Computed values

[HSE06] CsSrBi (P4/nmm): calculated smallest direct gap = 1.46 eV
[r2SCAN+rVV10] Li₂AlCl₅ (P1̄): calculated smallest direct gap = 6.02 eV
[HSE06] α-LiIO₃: calculated smallest direct gap = 5.34 eV, calculated SOC-corrected band gap = 5.20 eV [expt.: band gap 4.37 eV (room-temperature experimental gap)]
[HSE06] LaAgSiS₄ (Ama2): calculated smallest direct gap = 2.64 eV [expt.: band gap 2.62 eV (powder, diffuse reflectance)]